Computed values

Measurements on NbIr3 (Pm-3m) find a volume of 14.72 Å³/atom (diffraction). L12 NbIr<sub>3</sub> was studied in HSE06, where its average volume per atom equals 14.7 Å³ per atom.

monoclinic Ag<sub>2</sub>HgSnS<sub>3</sub>Se (Cm, monoclinic) (under uniaxial strain of -2% in the [010] direction) was studied in PET-MAD-S 1.6 (machine-learned potential), where its average volume per atom equals 25.3 Å³ per atom.